Computed values

tetragonal NiCoPt6 [P4mm, no. 99] / SevenNet-l3i5 (machine-learned potential) (remark: not the ground state) / K0 238 GPa
Cd2ReC2 [Imm2] / DFT-PBEsol / average DOS within approximately ±0.2 eV of the Fermi level 0.390 states/eV per atom
CsTlCl3 [Fm-3m] / DFT-PBEsol / electron band mass 0.26 m_0
monoclinic Zr3TiSi4 [Pm, no. 6] / DFT-PBEsol / a 5.215 Å / lattice parameter b 3.737 Å / unit-cell parameter c 6.841 Å / crystallographic density Dx 5.405 g/cm³ / average distance from each atom to its closest neighbor 2.560 Å / β angle of the conventional unit cell 90.60 degrees
orthorhombic La2Ag3Pd3Al4 [Amm2, no. 38], -1.6% biaxial strain parallel to (100) / DFT-PBE / first-shell La bond distance (max.) 3.665 Å / out-of-plane strain normal to (100) 1.363 %
hexagonal W3MoO8 [P-6m2, no. 187] / PBE0@PBE / computed lowest direct band-gap energy E_dir 2.661 eV
rhombohedral ZrTaNb2N4 [R-3m, no. 166], at p = 4 GPa / PBE+rVV10L / average DOS within approximately ±0.2 eV of the Fermi level 0.386 states/eV per atom
trigonal Co3V2Si4 [P-3m1, no. 164] / DFT-PBEsol / average volume per atom 13 Å³/atom
Sn2GeSe6 [P-31m], -1.2% biaxial strain in the (0001) plane / TASK / computed bandgap energy 1.0 eV
orthorhombic CuInAl [Amm2, no. 38], uniaxial [100] strain of +1% / DFT-PBE / first-shell Cu bond distance (max.) 2.831 Å / average Poisson strain -0.341 %
monoclinic Pb3P2O8 [C2, no. 5] / DFT-PBE / E_f -1.9 eV atom⁻¹ [measured: Pb3P2O8 (C2/c): formation enthalpy -620.3 kcal/mol (single crystal, 298 K)]
ZrGeO4 [Cmmm], at 3 GPa / DFT-PBEsol (remark: without LO-TO splitting) / ω_max(Γ) 798 cm⁻¹ [measured: ZrGeO4 (I41/a) at ambient pressure: highest zone-centre phonon 802 cm⁻¹ (powder, Raman spectroscopy)]
CaF2-type NiSi2, uniaxial [001] strain of -1.2% / MACE-MPA-0 (machine-learned potential) / lowest zone-center optical phonon frequency (negative if imaginary) 262.2 cm⁻¹
tetragonal Ba2VNbO6 [P4/mmm, no. 123], +1.5% strain along [001], no Poisson relaxation / MS2 (remark: doubtful: the differences between the cells may be largely numerical noise or rounding) / average DOS within approximately ±0.2 eV of the Fermi level 0.228 states/eV per atom
HfZrSi2N4O2 [P1] / SevenNet-l3i5+D3(BJ) (machine-learned potential) / K0 100 GPa
B2 RuAl [Pm-3m, no. 221] / DFT-PBEsol / average DOS within approximately ±0.2 eV of the Fermi level 0.786 states/eV per atom / mean Fermi velocity ⟨vF⟩ 5.620 10⁵ m/s / Voigt–Reuss–Hill shear modulus 113.3 GPa / isotropic Young's modulus in the Voigt–Reuss–Hill (VRH) scheme 290.0 GPa / elastic modulus C11 333.7 GPa / elastic modulus C12 161.3 GPa [measured: shear modulus 106 GPa (polycrystal, experimental column of Table 8), Young's modulus 267 GPa]